formula, symmetry, system, method, result, experimental value
FeCoF6, P2/m, transition: Néel, r2SCAN+U fit to orders, paramagnetic Curie temperature θ_p by total-energy mapping of magnetic orders -834 K; magnon bandwidth W from a fit to the energies of magnetic configurations 108 meV; magnon velocity from energy mapping 30.6 km s⁻¹, -
CuLuS2, P21/c, -, DFT-PBE, volume 18 Å^3/atom, CuLuS2 (Pnma): volume = 20.06 Å³/atom (diffraction)
CdLiI3, P3m1, -, "r2SCAN+rVV10, harmonic", "r2SCAN-calculated lowest optical vibrational frequency at Γ (minus sign for imaginary modes) 23 cm⁻¹; r2SCAN frequency of the highest-lying Γ phonon before the LO-TO correction 348 cm⁻¹; DFT (r2SCAN) frequency of the lowest-lying period-doubling lattice mode (imaginary taken as negative) 12 cm⁻¹; max. imag. phonon freq. (r2SCAN, listed as negative, 0 if none) 0 cm⁻¹; highest frequency in the r²SCAN phonon dispersion 382 cm⁻¹; phonon DOS centroid (r2SCAN) 119 cm⁻¹", -
Li5Na2O2Cl3, I4/mmm, -, DD-r2SCANH, offset of the lowest direct gap above the band gap computed with DD-r²SCANH 0.35 eV, -
divanadium hydride, P42/nmc, -, DFT (r2SCAN), volume 10 Å^3/atom, -
Y2SeBr3, Imm2, -, rev-vdW-DF2, E_form -1.8 eV atom⁻¹, -
Co2BaSi2, I4/mmm, -, DFT-PBEsol, calculated band gap 0.0 eV, -
Sn3Al3Yb2, Pmmm, -, DFT (r2SCAN), total DOS at the Fermi energy 0.50 per eV per atom, -